When L12 LaSn3 in Pm-3m is calculated with r2SCAN meta-GGA (remark: doubtful), the density of states within about 0.2 eV of the Fermi energy is 0.559 states/eV per atom and the ⟨vF⟩ is 6.609 10⁵ m/s.

We ran DFT (PBE) on SbBN2 in P-6m2 and found that its density of states within about 0.2 eV of the Fermi energy is 0.469 states/eV per atom and its ⟨vF⟩ is 4.562 10⁵ m/s.

We ran DFT (PBE) on AgHfTeSe in R3m (at 8 gigapascals) and found that its density of states within about 0.2 eV of the Fermi energy is 0.517 states/eV per atom and its ⟨vF⟩ is 4.901 10⁵ m/s.

We ran DFT (PBEsol) on MoWN2 in P3m1 (+2% biaxial strain parallel to (10-10)) and found that its density of states within about 0.2 eV of the Fermi energy is 0.699 states/eV per atom.

When rock salt hafnium monocarbide ([001]–[110] shear strain: +1.12%) is calculated with DFT (PBE), the density of states within about 0.2 eV of the Fermi energy is 0.141 states/eV per atom.

When Al6NbMo in C2/m (at 8 gigapascals) is calculated with DFT (PBE), the density of states within about 0.2 eV of the Fermi energy is 0.402 states/eV per atom.

We ran DFT (PBE) on Pb2ZrNbO6 in P4mm (-1.2% biaxial strain in the (001) plane) and found that its density of states within about 0.2 eV of the Fermi energy is 0.274 states/eV per atom.

We ran revPBE on CrLaGe3 in P63/mmc (-2% biaxial strain parallel to (0001)) and found that its density of states within about 0.2 eV of the Fermi energy is 0.362 states/eV per atom, its spin polarisation in the vicinity of the Fermi level is -60.86 % and its highest spin magnetic moment among all atomic sites is 1.363 μ_B. Experiment gives unstrained CrLaGe3 (hexagonal BaNiO3-type, P63/mmc) an ordered moment of 1.25 μB (for Cr).

When ZrReS4 in P-6m2 is calculated with PBE+D3(BJ), the density of states within about 0.2 eV of the Fermi energy is 0.551 states/eV per atom, the spin polarisation in the vicinity of the Fermi level is 24.56 % and the highest spin magnetic moment among all atomic sites is 0.080 μ_B.

We ran TPSS on PtAuCu2Zn4 in Pmmm and found that its density of states within about 0.2 eV of the Fermi energy is 0.264 states/eV per atom.

When HfSeTe in P3m1 is calculated with optB88-vdW, the density of states within about 0.2 eV of the Fermi energy is 0.169 states/eV per atom.

We ran r2SCAN meta-GGA on TaSi2C3 in P3m1 and found that its density of states within about 0.2 eV of the Fermi energy is 0.291 states/eV per atom.

When D022 titanium trialuminide in I4/mmm (-2.4% [110] uniaxial strain, lateral dimensions fixed) is calculated with WC, the density of states within about 0.2 eV of the Fermi energy is 0.419 states/eV per atom and the ⟨vF⟩ is 4.745 10⁵ m/s.

When CuInO2 in R3m (+0.75% uniaxial strain along [11-20]) is calculated with DFT (PBE), the density of states within about 0.2 eV of the Fermi energy is 0.369 states/eV per atom, the ⟨vF⟩ is 1.699 10⁵ m/s, the energy difference ΔE with respect to the unstrained lattice is -0.347 meV atom⁻¹ and the axial stress under uniaxial loading (tensile positive) is -0.540 GPa.

We ran r2SCAN meta-GGA on Nb3TaAs2P2 in Cm and found that its density of states within about 0.2 eV of the Fermi energy is 0.152 states/eV per atom.

We ran LDA (VWN) on cubic antiperovskite MgCNi3 (at 3 gigapascals) and found that its density of states within about 0.2 eV of the Fermi energy is 0.860 states/eV per atom.